| formula | symmetry | case | functional | remark | result | lab value |
|---|---|---|---|---|---|---|
| L12 Cu3Ag | Pm-3m | - | r2SCAN meta-GGA | - | N(E) within ~0.4 eV of EF 0.291 states/eV per atom | - |
| Sc4AlInN6 | C2/m | (010) surface, 14.0 Å film | r2SCAN meta-GGA | - | γ_surf 2.80 J/m2 | - |
| LiAlO2 | P41212 | (001) surface, 4.7 Å film | HSE06 hybrid DFT | - | theoretical band-gap energy 5.03 eV | - |
| NbSiC2 | P3m1 | yttrium dopant on a niobium site (site 3 of 3), 1 of 9 replaced | DFT (PBEsol) | - | lattice parameter a 3.225 angstrom; c-axis lattice parameter 16.48 angstrom; average distance from the impurity site to the 4 nearest atoms 2.307 angstrom; relative change in mean atomic volume 1.956 % | - |
| Hf3ZrO8 | Amm2 | neutral oxygen monovacancy (site 1 of 6), supercell of 24 atoms | DFT (PBEsol) | - | maximum displacement of a host atom from its unrelaxed position 0.074 angstrom | - |
| WMoS3Se | Cm | two-dimensional structure, 2-layer stack | HSE06@PBE | doubtful | VBM depth below vacuum 5.84 eV | - |
| indium(II) selenide | R3m | two-dimensional structure, 1L nanosheet | HSE06+D3(BJ) | - | electron affinity 4.02 eV | InSe (layered, R3m): electron affinity = 4.45 eV (few layers) |
| rock-salt YN | Fm-3m | (110) surface, 10.4 Å film | PET-OMat-S+D3(BJ) (machine-learned potential) | - | γ_surf 2.51 J/m2 | - |